First-principles data

strontium zirconium tin oxide Sr2ZrSnO6 in Fm-3m, no. 225, in the Ba2ZrSnO6 lattice by MACE-MPA-0 (machine-learned potential) (remark: without LO-TO splitting) -> maximum zone-center phonon frequency (no LO-TO splitting) 711 cm-1
magnesium sulfide (MgS) in F-43m, no. 216 by AM05 (remark: without LO-TO splitting) -> maximum zone-center phonon frequency (no LO-TO splitting) 328 cm-1 [measured: MgS (Fm-3m): highest zone-centre phonon = 240 cm⁻¹ (infrared spectroscopy)]
tetradymite-type Sb2SeTe2 by PBE+D3(BJ) (remark: without LO-TO splitting) -> maximum zone-center phonon frequency (no LO-TO splitting) 180 cm-1 [measured: highest zone-centre phonon = 168 cm⁻¹ (rhombohedral tetradymite-type, 300 K, polarised micro-Raman)]
Sc4GaN5 in C2/m by DFT-r2SCAN (remark: without LO-TO splitting) -> maximum zone-center phonon frequency (no LO-TO splitting) 636 cm-1
intermetallic Ag3CuAu2Sn2 in Amm2, no. 38 by PET-OMat-S (machine-learned potential) (remark: without LO-TO splitting) -> maximum zone-center phonon frequency (no LO-TO splitting) 151 cm-1
wurtzite zinc sulfide, +2.25% strain applied along the [0001] axis by Stillinger-Weber (force field) (remark: without LO-TO splitting) -> maximum zone-center phonon frequency (no LO-TO splitting) 472 cm-1 [measured: unstrained ZnS (F-43m): highest zone-centre phonon = 276.9 cm⁻¹ (inelastic neutron scattering at room temperature)]
intermetallic TaMg in Pm-3m, no. 221 by DFT-PBEsol (remark: without LO-TO splitting) -> maximum zone-center phonon frequency (no LO-TO splitting) 301 cm-1
HgSiCS in P3m1 by MACE-MPA-0 (machine-learned potential) (remark: doubtful: it relaxed to a cell whose proportions differ from the given one's by over 8%; without LO-TO splitting) -> maximum zone-center phonon frequency (no LO-TO splitting) 582 cm-1
intermetallic TaMo in Cmmm, no. 65, +3.6% shear, axes [100] and [010] by DFT-PBE (remark: without LO-TO splitting) -> maximum zone-center phonon frequency (no LO-TO splitting) 215 cm-1
WSSe, two-dimensional crystal, isotropic in-plane strain of +1.6% by DFT-PBEsol (remark: without LO-TO splitting) -> maximum zone-center phonon frequency (no LO-TO splitting) 412 cm-1
Zn2STe in R3m, no. 160 by DFT-PBEsol (remark: without LO-TO splitting) -> maximum zone-center phonon frequency (no LO-TO splitting) 309 cm-1
intermetallic NbAl5 in P-3m1, no. 164 by DFT-PBEsol (remark: without LO-TO splitting) -> maximum zone-center phonon frequency (no LO-TO splitting) 362 cm-1
magnesium oxide (MgO), under biaxial strain of +3% in the (001) plane, other dimensions fixed by DFT-PBE (remark: without LO-TO splitting) -> maximum zone-center phonon frequency (no LO-TO splitting) 374 cm-1 [measured: unstrained MgO (rocksalt, Fm-3m): highest zone-centre phonon = 396 cm⁻¹ (single crystal, 300 K, infrared spectroscopic ellipsometry)]
WSiGe in P3_212, no. 153, -1.5% strain applied along the [0001] axis by DFT-r2SCAN (remark: without LO-TO splitting) -> maximum zone-center phonon frequency (no LO-TO splitting) 379 cm-1
AgCuAs2Se2 in Pmn21 by PET-OMat-S (machine-learned potential) (remark: without LO-TO splitting) -> maximum zone-center phonon frequency (no LO-TO splitting) 252 cm-1
tantalum vanadium nitride TaVN2 in Cm, no. 8 by MACE-MPA-0 (machine-learned potential) (remark: doubtful: it relaxed to a cell whose proportions differ from the given one's by over 8%; without LO-TO splitting) -> maximum zone-center phonon frequency (no LO-TO splitting) 525 cm-1
B3PAsSb in P3m1 by MACE-MPA-0 (machine-learned potential) (remark: without LO-TO splitting) -> maximum zone-center phonon frequency (no LO-TO splitting) 585 cm-1
ZrGeSi2O8 in I-4, no. 82 by SevenNet-0+D3(BJ) (machine-learned potential) (remark: without LO-TO splitting) -> maximum zone-center phonon frequency (no LO-TO splitting) 886 cm-1
zirconium nitride (ZrN) in P6_3/mmc, no. 194, -0.5% strain applied along the [0001] axis by SevenNet-l3i5 (machine-learned potential) (remark: without LO-TO splitting) -> maximum zone-center phonon frequency (no LO-TO splitting) 740 cm-1
hafnium zirconium titanium oxide HfZr2TiO8 in I-42m, no. 121 by MACE-MPA-0 (machine-learned potential) (remark: without LO-TO splitting) -> maximum zone-center phonon frequency (no LO-TO splitting) 720 cm-1
Th2N2S in I4/mmm by SevenNet-0+D3(BJ) (machine-learned potential) (remark: without LO-TO splitting) -> maximum zone-center phonon frequency (no LO-TO splitting) 592 cm-1
lead tin carbide PbSn5C6 in P3m1, no. 156 by PET-MAD-S 1.6 (machine-learned potential) (remark: without LO-TO splitting) -> maximum zone-center phonon frequency (no LO-TO splitting) 633 cm-1
Zn2AsI in P-6m2, no. 187, 0.5 GPa by rVV10 (remark: without LO-TO splitting) -> maximum zone-center phonon frequency (no LO-TO splitting) 174 cm-1
WMo2 in P-3m1 by DFT-PBEsol (remark: without LO-TO splitting) -> maximum zone-center phonon frequency (no LO-TO splitting) 243 cm-1